DFT results

compound, space group, system, lab value, functional, result
monoclinic WCs2O2F4, C2/m, "sulfur atom occupying an oxygen lattice site (S_O), 1/8 substitution", -, DFT-r2SCAN, computed widest gap near the Fermi level 2.276 eV; computed gap between filled and empty levels 2.276 eV
monoclinic InSc5YN7, Cm, "neutral scandium vacancy (V_Sc) (site 4 of 5), 28-atom supercell", -, DFT-PBEsol, computed widest gap near the Fermi level 1.109 eV; computed gap between filled and empty levels 0.000 eV
triclinic YNaP2S6, P-1, -, -, DFT-HSE06, computed widest gap near the Fermi level 3.568 eV; computed gap between filled and empty levels 3.568 eV
SiO2, C2/m, "S substituting for O (site 2 of 8), 1 in 24", undoped SiO2 (phase not stated): band gap = 9.0 eV (indirect), r2SCAN+D4, computed widest gap near the Fermi level 5.243 eV; computed gap between filled and empty levels 5.243 eV
cubic CrCaNaH6, F-43m, "zinc atom occupying a chromium lattice site (Zn_Cr), 1/4 substitution", -, HISS, computed widest gap near the Fermi level 2.320 eV; computed gap between filled and empty levels 0.000 eV; net spin moment of the cell 10 μB; largest spin moment on one atom 2.302 μB
hexagonal YKO2, P6_3/mmc, "neutral oxygen self-interstitial (O_i), 32-atom supercell", -, DFT-PBEsol, computed widest gap near the Fermi level 3.790 eV; computed gap between filled and empty levels 3.790 eV
zinc-blende indium nitride, -, "zirconium atom occupying an indium lattice site (Zr_In), 12.5% Zr-doped", "undoped InN (zincblende, F-43m): band gap = 0.61 eV (direct)", DFT-r2SCAN, computed widest gap near the Fermi level 0.249 eV; computed gap between filled and empty levels 0.000 eV
zinc aluminate spinel, -, -, -, HISS+SOC, computed widest gap near the Fermi level 7.246 eV; computed gap between filled and empty levels 7.246 eV
ZnLiCl3, -, two-dimensional structure, -, DFT-HSE06, computed widest gap near the Fermi level 6.266 eV; computed gap between filled and empty levels 6.266 eV
monoclinic ZnN6, C2, "neutral nitrogen vacancy (V_N) (site 6 of 8), 42-atom supercell", -, DFT-HSE06, computed widest gap near the Fermi level 2.452 eV; computed gap between filled and empty levels 2.452 eV; net spin moment of the cell 1 μB; largest spin moment on one atom 0.203 μB
monoclinic lutetium orthovanadate (LuVO4), C2/c, "sodium atom occupying a vanadium lattice site (Na_V), 1/4 substitution", undoped LuVO4 (I41/amd): band gap = 3.76 eV (optical absorption), DFT-r2SCAN, computed widest gap near the Fermi level 1.474 eV; computed gap between filled and empty levels 1.474 eV
trigonal NiBa3Ge2O8, P-3m1, -, -, HISS, computed widest gap near the Fermi level 6.281 eV; computed gap between filled and empty levels 6.281 eV; largest spin moment on one atom 1.810 μB